Calculated properties

Crystal & Symmetry & System & Theory & Result & measured \\
\hline
HfZrSi2 & P2_1/m, #11 & biaxial ε_∥ = +0.5%, (001) plane & PBE & volume per atom 17.6 Å³/atom & - \\
Al4PAs2Sb & Cm, #8 & - & r2SCAN & theoretical energy band gap 1.22 eV & - \\
PtGe2 & Pnnm, #58 & - & PBEsol & volume per atom 17.4 Å³/atom & volume 17.39 Å³/atom (diffraction) \\
WP & P-6m2, #187 & - & PET-OMat-S (machine-learned potential) & Hill shear modulus 145.5 GPa; Young's modulus (Voigt–Reuss–Hill average) 361.0 GPa; elastic constant C11 363.4 GPa; elastic constant C12 123.6 GPa; elastic constant C13 154.7 GPa; elastic constant C33 543.8 GPa & - \\
RuCoNiSi6 & P3m1, #156 & biaxial ε_∥ = +1%, (0001) plane & MACE-MPA-0 (machine-learned potential) & volume per atom 13.9 Å³/atom & - \\
Pb3ZrTi2O9 & Pmm2, #25 & ε_biax = +2% in the (001) plane, all other strains zero & HSE06 & theoretical energy band gap 3.41 eV & - \\
TiIr3O8 & C2/m, #12 & at a pressure of 10 GPa & PBEsol+U & volume per atom 10.3 Å³/atom & - \\
rocksalt BaSe & - & - & PBEsol & theoretical direct band gap 1.996 eV & smallest direct gap 3.66 eV (NaCl type, single crystal, 2 K, direct gap at X point) \\